First-principles data

Task: estimate the CAM-B3LYP result for monoclinic K₃LaTb₂S₆ (#12).
Answer: calculated band gap Eg 6.06 eV

Q: What does HSE give for ZnAl₂O₄ spinel ((110)-plane biaxial strain: -2%)?
A: The calculated band gap Eg is 6.06 eV.

Q: What does evGW@r2SCAN give for monoclinic InB₃N₄ (#8) ((001)-plane biaxial strain: +1%)?
A: The calculated band gap Eg is 2.07 eV.

Q: What does evGW@r2SCAN give for tetragonal SbTaO₄ (#88)?
A: The calculated band gap Eg is 3.64 eV.
Experimentally, SbTaO4 (Pna21) has a band gap of 3.7 eV (powder, diffuse reflectance).

Q: What does HSE give for Sc2InAl3N6 (P-3m1) (+0.8% biaxial strain in the (0001) plane)?
A: The calculated band gap Eg is 2.41 eV.

Task: estimate the r2SCAN+SOC result for orthorhombic Mg₂LaScMn₄Al₂ (#21).
Answer: calculated band gap Eg 0.00 eV

Q: What does HSE give for Al6GaN3As4 (R3m)?
A: The calculated band gap Eg is 0.00 eV.

Q: What does HSE give for rhombohedral CdAlAsSe (#160) (constrained to the ZnAlAsSe lattice)?
A: The calculated band gap Eg is 2.67 eV.

Task: estimate the AM05 result for tetragonal MgAg₂SnSe₄ (#121) ((100)-plane biaxial strain: -0.5%) (remark: doubtful: the gap is so narrow that the bands may be crossed or inverted).
Answer: calculated band gap Eg 0.03 eV

Q: What does r²SCAN give for rhombohedral YZr₃Al₈ (#160)?
A: The calculated band gap Eg is 0.00 eV.

Task: estimate the HSE result for tetragonal ordered Mg₀.₂Cd₀.₈Te (#82).
Answer: calculated band gap Eg 1.86 eV

Task: estimate the r2SCAN+SOC result for Y3PdAg2 (P4/mmm).
Answer: calculated band gap Eg 0.00 eV

Task: estimate the r2SCAN+D4 result for triclinic ordered CaBr₃.₅Cl₀.₅ (#1).
Answer: calculated band gap Eg 2.17 eV

Q: What does GGA-PBEsol give for BeTe (P42/mnm) (at 4 GPa)?
A: The calculated band gap Eg is 1.59 eV.
Experimentally, BeTe (zinc blende, F-43m) at ambient pressure has a band gap of 2.8 eV (300 K, indirect, optical reflection).

Task: estimate the DD-PBE0 result for BNbO4 (F-43m).
Answer: calculated band gap Eg 8.02 eV

Task: estimate the PBEsol+D3(BJ) result for CaZn3Se4 (R3m).
Answer: calculated band gap Eg 1.14 eV

Task: estimate the PBEsol+D3(BJ) result for BaO (P63/m).
Answer: calculated band gap Eg 1.74 eV
Measurements on BaO (Fm-3m) find a band gap of 4.2 eV (single crystal).

Task: estimate the HSE12s+SOC result for Zr3NbCN3 (Amm2).
Answer: calculated band gap Eg 0.00 eV

Q: What does HSE give for CuAu-ordered Al₀.₅Ga₀.₅N (m/n superlattice, m = 1, n = 1)?
A: The calculated band gap Eg is 4.18 eV.

Task: estimate the HSE result for rhombohedral ordered In₀.₈Al₀.₂P (#160).
Answer: calculated band gap Eg 1.73 eV
Experimentally, In0.8Al0.2P (P63mc) has a band gap of 1.8 eV (nanostructure, 300 K, broad cathodoluminescence peak assigned to the shell).

Q: What does r²SCAN give for rhombohedral LaInSe₂ (#166)?
A: The calculated band gap Eg is 1.41 eV.

Task: estimate the optB88-vdW result for Sc2Ni5RhB4 (Cmmm).
Answer: calculated band gap Eg 0.00 eV

Task: estimate the RS-DDH result for orthorhombic LiSiNO (#59) (constrained to the LiTiNO lattice).
Answer: calculated band gap Eg 4.87 eV

Q: What does BEEF-vdW give for trigonal SrMgRh₂Ge₂ (#164)?
A: The calculated band gap Eg is 0.00 eV.